DFT results

- Sr2LaRuO6 (R-3, No. 148): MACE-MPA-0 (machine-learned potential) elastic stiffness constant C44 30.24 GPa, νH 0.361, longitudinal wave velocity of the polycrystalline aggregate 5.373 km s⁻¹, shear sound speed (polycrystalline) 2.505 km s⁻¹, ΘD (elastic) 339.7 K
- ordered Mg2Sn0.5Si0.5O4 (F-43m, No. 216), +3% biaxial strain in the (001) plane: PBE+D3(BJ) (remark: doubtful) mh* (harmonic average over directions) 2.909 m0
- Ag3Cu9Sn4 (Pm, No. 6): SevenNet-l3i5 (machine-learned potential) formation enthalpy 0.0 eV per atom
- Ba2AgInO4 (P4/mmm, No. 123): PBE a-axis length 4.201 angstrom, cell parameter along the c axis 8.688 angstrom, volumetric mass density 6.079 g/cc, mean NN distance 2.259 angstrom
- SnPb3O4 (I4mm, No. 107), -2.4% biaxial strain in the (001) plane: rev-vdW-DF2 mh* (harmonic average over directions) 1.514 m0, energy difference ΔE with respect to the unstrained lattice 9.350 meV per atom, average in-plane stress (σxx + σyy)/2 (tensile > 0) -3.129 GPa
- ZnZrO3 (R3c): LAK calculated VBM–CBM gap 4.6 eV
- ordered Sn0.5Ge0.25Si0.25O2 (Cmmm, No. 65), +1.5% biaxial strain in the (001) plane: PBE a-axis length 6.522 angstrom, lattice constant b 6.666 angstrom, cell parameter along the c axis 6.015 angstrom, volumetric mass density 5.919 g/cc, mean NN distance 1.895 angstrom, minimum distance from Sn to its nearest neighbors 2.043 angstrom
- CsCrF3 (C2/m, No. 12): PBE calculated VBM–CBM gap 0.9 eV
- NbMo3 (Cmmm, No. 65), -2% uniaxial strain along [010]: r²SCAN calculated VBM–CBM gap 0.0 eV
- Ge3ZrO8 (P-4m2): PET-MAD-S 1.6 (machine-learned potential) average volume per atom 10 Å³/atom
- ZrNb5N6 (R32, No. 155), +3% biaxial strain in the (10-10) plane: PBE (remark: doubtful: the average over energy may be far from the value at the Fermi level itself, and can even change the other way) density of states within about 0.4 eV of the Fermi energy 0.296 states/eV per atom
- PtPdSi (F-43m, No. 216): PET-OMat-S (machine-learned potential) formation enthalpy -0.7 eV per atom
- WNbS2Te2, 2D sheet: PBE density of states within about 0.2 eV of the Fermi energy 0.602 states/eV per atom
- LaBi2Pb (P4/mmm): r2SCAN+rVV10 formation enthalpy -0.6 eV per atom
- BaSrV2S6 (P-6m2): PBE average volume per atom 22 Å³/atom
- orthorhombic GeS (Pnma): LAK calculated VBM–CBM gap 1.4 eV; vs experimental value: band gap = 1.69 eV (orthorhombic layered, 80 K, optical absorption)
- Ba3HfTi2O9 (Cmmm), -2% uniaxial strain along [100]: PBE largest Hf–ligand distance in the first coordination shell 2.091 angstrom, average lateral strain 0.473 %
- K2WO4 (C2/m, No. 12), +0.8% biaxial strain in the (001) plane: PET-OMAD-S (machine-learned potential) lowest optical phonon frequency at Γ (imaginary shown as negative) 23.33 1/cm
- Fe6GaSn (P4/mmm, No. 123), +0.75% shear strain between [100] and [001]: PBEsol density of states within about 0.2 eV of the Fermi energy 0.533 states/eV per atom, degree of spin polarisation around EF -66.86 %, largest atomic spin magnetic moment 2.320 Bohr magnetons, energy difference ΔE with respect to the unstrained lattice 0.275 meV per atom, stress in shear 0.942 GPa
- SbInSe2Te (R3m): r2SCAN+D3(BJ) calculated VBM–CBM gap 0.2 eV
- AlTaO4 (P2/c, No. 13): PBE ΔE (vs. P-4m2 phase) -204.5 meV per atom
- 2H-Si0.5Ge0.5: LDA shear modulus (VRH average) 58.06 GPa, aggregate Young's modulus Y (VRH) 142.1 GPa, ΔE (vs. P3m1 phase) 15.68 meV per atom, νH 0.224, hardness (Vickers, empirical estimate) 8.767 GPa
- HfMoCO (P3m1, No. 156), on the lattice of HfMoCN: PBE density of states within about 0.2 eV of the Fermi energy 0.408 states/eV per atom, average Fermi velocity 2.500 10⁵ m/s
- AlBN2 (Imm2, No. 44), +1.6% uniaxial strain along [010]: HSE06 calculated minimum direct energy gap 4.000 eV